Task: estimate the GGA-PBE result for cubic MnZn₃ [Pm3̄m] (remark: not the ground state).
Answer: electronic density of states near the Fermi level (within about 0.2 eV) 0.582 states/eV per atom, average Fermi velocity 5.071 10⁵ m/s, spin polarization near EF -32.91 %, polycrystalline shear modulus in the Voigt-Reuss-Hill approximation 45.83 GPa, aggregate Young's modulus Y (VRH) 117.5 GPa and elastic stiffness c11 123.3 GPa

Task: estimate the GGA-PBEsol result for K2NiF4-type dicalcium silicate ((110) in-plane biaxial strain of +2%).
Answer: relative change in the (110) interplanar spacing -0.879 %

Q: What does GGA-PBE give for Li2BiNbO6 [Amm2]?
A: The mean atomic volume is 15 Å³ per atom.

Task: estimate the GGA-PBEsol result for tetragonal PZT 50/50 (Pb₂ZrTiO₆) [P4mm] ((100) in-plane biaxial strain of -3%) (remark: doubtful).
Answer: effective mass of electrons 0.41 m_e

Q: What does TPSS give for a two-dimensional structure of arsenic telluride (As₂Te₃)?
A: The ionization energy is 4.7 eV.

Q: What does GGA-PBE give for tetragonal GeSi₃ [P4̄m2] ((100) in-plane biaxial strain of +1.2%) (remark: without LO-TO splitting)?
A: The highest phonon wavenumber at q = 0 (without LO–TO splitting) is 472 1/cm.
Experiment gives Si0.75Ge0.25 (diamond-type random alloy, Fd-3m) a highest zone-centre phonon of 502 cm⁻¹ (film, 300 K, Raman scattering).

Task: estimate the SevenNet-l3i5 (machine-learned potential) result for rhombohedral HZO (HfZrO₄) [R3̄m] (at 6 gigapascals).
Answer: mean atomic volume 11 Å³ per atom

Q: What does RPBE give for tetragonal TiTaCoAl₅ [P4/mmm]?
A: The electronic density of states near the Fermi level (within about 0.2 eV) is 0.615 states/eV per atom.

Q: What does PW91 give for a two-dimensional structure of PtSSe (remark: doubtful)?
A: The E_vac − E_CBM is 4.8 eV.

Task: estimate the GGA-PBE result for B2 TiRu [Pm3̄m].
Answer: Poisson's ratio from the Hill-averaged bulk and shear moduli 0.285, polycrystalline P-wave velocity 6.516 km s⁻¹, transverse elastic wave velocity in the polycrystal 3.576 km s⁻¹ and ΘD (elastic) 485.4 K

Q: What does GGA-PBEsol give for alpha-gallium oxide?
A: The mean atomic volume is 10 Å³ per atom.
Experiment gives Ga2O3 (C2/m) a volume of 10.44 Å³/atom (273 K, diffraction).

Q: What does GGA-PBEsol give for trigonal ZrTaNb₂N₄ [P3m1]?
A: The mean atomic volume is 11 Å³ per atom.

Task: estimate the GGA-PBEsol result for monoclinic CrFe₄ [C2/m].
Answer: ΔHf 0.0 eV/atom

Task: estimate the GGA-PBEsol result for GaAlAs2 [Cm] (-1.6% biaxial strain in the (100) plane) (remark: doubtful).
Answer: effective mass of electrons 0.11 m_e

Task: estimate the GGA-PBEsol result for monoclinic TiNbN₂ [C2/m] ((001) in-plane biaxial strain of -1%).
Answer: first-shell Ti bond distance (max.) 2.135 angstrom and relative change in the (001) interplanar spacing 0.901 %

Q: What does PET-OMAD-S (machine-learned potential) give for tetragonal strontium hafnate (SrHfO₃) [P4/mbm] (-4.5% biaxial strain in (110), no Poisson relaxation)?
A: The strain energy is 82.95 meV/atom and the ⟨σ∥⟩ (tension positive) is -24.65 GPa.

Task: estimate the GFN1-xTB (tight binding) result for a sheet of WSSe (-1% biaxial strain in its plane).
Answer: strain energy 2.526 meV/atom and avg. in-plane σ2D (tension > 0) -1.360 N/m

Task: estimate the PBEsol0 result for tetragonal Hf₃SnO₈ [P4/mmm] (at the lattice parameters of Hf₃GeO₈).
Answer: calculated smallest direct gap 4.001 eV

Task: estimate the GGA-PBE result for rock-salt lutetium monotelluride.
Answer: electronic density of states near the Fermi level (within about 0.2 eV) 0.588 states/eV per atom and average Fermi velocity 7.733 10⁵ m/s

Q: What does PET-MAD-S 1.6 (machine-learned potential) give for B2NP [R3m] (-2% biaxial strain in the (0001) plane) (remark: without LO-TO splitting)?
A: The highest phonon wavenumber at q = 0 (without LO–TO splitting) is 1016 1/cm.

Q: What does GGA-PBEsol give for cubic germanium selenide (GeSe) [F4̄3m]?
A: The mean atomic volume is 30 Å³ per atom.
When GeSe (Pnma) is measured, the volume is 22.91 Å³/atom (diffraction).

Q: What does r2SCAN meta-GGA give for rhombohedral Ga₃AlO₆ [R3]?
A: The a-axis lattice constant is 4.929 angstrom, the length of lattice vector c is 13.32 angstrom, the mass per unit volume is 5.902 g/cm³, the mean nearest-neighbour distance is 1.901 angstrom, the minimum distance from Ga to its nearest neighbors is 1.917 angstrom and the first-shell Ga bond distance (max.) is 2.089 angstrom.

Q: What does r2SCAN meta-GGA give for orthorhombic CaHf₂O₅ [Cmcm]?
A: The effective mass of electrons is 0.80 m_e.

Task: estimate the GW (G0W0 from PBE) result for cubic BAs [F-43m] (-1.6% biaxial strain in the (001) plane).
Answer: calculated bandgap energy 1.7 eV
In experiments on unstrained BAs (zincblende, F-43m), the band gap is 1.82 eV.

Task: estimate the GGA-PBEsol result for tetragonal RuAl₂ [I4/mmm].
Answer: polycrystalline shear modulus in the Voigt-Reuss-Hill approximation 127.4 GPa, aggregate Young's modulus Y (VRH) 308.8 GPa, elastic stiffness c11 306.2 GPa, elastic stiffness c12 120.4 GPa, elastic stiffness c13 117.8 GPa and elastic stiffness c33 285.2 GPa

Q: What does PET-OMat-S (machine-learned potential) give for orthorhombic KSnI₂Br [Amm2] (at 6 gigapascals)?
A: The mean atomic volume is 37 Å³ per atom.

Task: estimate the GGA-PBEsol result for body-centered cubic titanium.
Answer: electronic density of states near the Fermi level (within about 0.2 eV) 2.154 states/eV per atom and average Fermi velocity 3.117 10⁵ m/s

Q: What does GGA-PBEsol give for orthorhombic MnFeNi₂ [Pmmm] ((001) in-plane biaxial strain of +2%)?
A: The total magnetic moment per atom is 0.0 Bohr magnetons per atom.

Q: What does GGA-PBEsol give for a sheet of WS2?
A: The calculated smallest direct gap is 2.002 eV.

Q: What does PET-OMat-S (machine-learned potential) give for HfTi7Si7Ge [Pm] (+3% biaxial strain in the (001) plane)?
A: The mean atomic volume is 16 Å³ per atom.

Task: estimate the GGA-PBEsol result for orthorhombic perovskite MgTiO3 [Pnma].
Answer: ΔHf -3.0 eV/atom
Measurements on MgTiO3 (geikielite, R-3) find a formation enthalpy of -1572.6 kJ/mol (298.15 K).

Q: What does GGA-PBEsol give for monoclinic Fe₂Ni₅ [C2/m] ((001) in-plane biaxial strain of +4.5%)?
A: The mean atomic volume is 11 Å³ per atom.